Computed values

Crystal	Space group	System	experiment	Theory	Result
4H-ZnS	P63mc, hexagonal	Te substitutional on S (site 1 of 2), 1-in-16 replacement	-	r²SCAN	cell parameter a 3.842 angstrom; cell length c 12.57 angstrom; average nearest-neighbor distance at the 4-coordinate dopant site 2.543 angstrom; relative variation of the volume per atom 2.624 %
MnAl3	-	film with its surfaces parallel to the (100) planes, around 9 Å in thickness	-	GGA-PBEsol	cell parameter a 6.198 angstrom; cell length b 6.612 angstrom; average nearest-neighbour interatomic distance 2.390 angstrom; vertical distance between the top and bottom atoms 7.802 angstrom
WCl4	C2/m, monoclinic	-	a = 11.782, b = 6.475, c = 8.062 Å (single crystal, single-crystal X-ray diffraction, on the paper's own axes)	r2SCAN+rVV10	cell parameter a 11.73 angstrom; cell length b 6.435 angstrom; cell length c 8.112 angstrom
NbSe2	P63/mmc	Ti substituting for Nb (site 2 of 2), 8.33% Ti	-	r2SCAN+rVV10	cell parameter a 3.486 angstrom; cell length c 25.14 angstrom; average nearest-neighbor distance at the 6-coordinate dopant site 2.583 angstrom; relative variation of the volume per atom 0.641 %